Al2B3N5 in I-4m2, at 2 GPa by r2SCAN+D4 -> calculated electronic band gap 3.08 eV
rock-salt CdS, +1% biaxial strain in the (110) plane, other dimensions held by HISS -> calculated electronic band gap 1.63 eV [experimental value: unstrained CdS (P63mc): band gap 2.42 eV]
W3Pt6CoCu2 in Cmmm, no. 65 by PBEsol -> calculated electronic band gap 0.00 eV
K4H2ClBr in P2/m, at 6 GPa by HSE06 -> calculated electronic band gap 5.36 eV
AuCu2AsTe4 in I-42m, no. 121 by HSE03 -> calculated electronic band gap 0.00 eV
Mg2SiS4 in I-42m by HSE06 -> calculated electronic band gap 4.77 eV
orthorhombic OsB2 in Pmmn, no. 59, +2% biaxial strain in the (001) plane by HSE06 -> calculated electronic band gap 0.00 eV [experimental value: unstrained OsB2 (orthorhombic, Pmmn): band gap 0 eV (metallic, no gap)]
monoclinic Ga2S3, -1% uniaxial strain along [010] by M11 -> calculated electronic band gap 7.83 eV [experimental value: unstrained Ga2S3 (Cc): band gap 3.2 eV]
Y4Sb2S3 in P-3m1, no. 164 by HSE06+D3(BJ) -> calculated electronic band gap 0.00 eV
PbO in Imm2, -0.8% biaxial strain in the (001) plane by r2SCAN -> calculated electronic band gap 1.58 eV [experimental value: unstrained PbO (tetragonal, P4/nmm): band gap 1.9 eV (indirect)]
Se2S in C2, no. 5 by optPBE-vdW (remark: doubtful: it relaxed to a cell whose proportions differ from the given one's by over 8%) -> calculated electronic band gap 1.19 eV
WGe in P4/nmm, no. 129 by TPSS -> calculated electronic band gap 0.00 eV
Nb2WCN2 in Pm, no. 6 by HSE06 -> calculated electronic band gap 0.00 eV
BaSnF6 in Fm-3m, +1.6% biaxial strain in the (001) plane, other dimensions held by PBEsol -> calculated electronic band gap 5.68 eV
CuBC4N4 in P-43m, no. 215, -4.5% uniaxial strain along [001] by r2SCAN -> calculated electronic band gap 3.38 eV
wurtzite ZnTe, +0.75% biaxial strain in the (10-10) plane by optB88-vdW -> calculated electronic band gap 0.91 eV [experimental value: ZnTe (P63mc): band gap 2.3 eV (nanostructure, micro-photoluminescence of single nanowires at room temperature)]
AuIrS2 in R-3m, no. 166, -2% uniaxial strain along [0001] by HSE06 -> calculated electronic band gap 2.16 eV
ordered Sn0.5Si0.5O2 in I-4, no. 82 by LMBJ -> calculated electronic band gap 6.08 eV
MgInAlO4 in R3m, no. 160, +1% uniaxial strain along [0001] by PBEsol -> calculated electronic band gap 2.55 eV
NbIrTiAl in F-43m, no. 216 by HISS (remark: not the ground state) -> calculated electronic band gap 0.00 eV
V4W in R-3m, no. 166 by vdW-DF-cx -> calculated electronic band gap 0.00 eV
TiAl2 in Cmmm by r2SCAN-L -> calculated electronic band gap 0.00 eV
tetragonal KN3 by optPBE-vdW -> calculated electronic band gap 4.16 eV
Ag2CdSnSe2S2 in Pm, no. 6 by HISS -> calculated electronic band gap 0.66 eV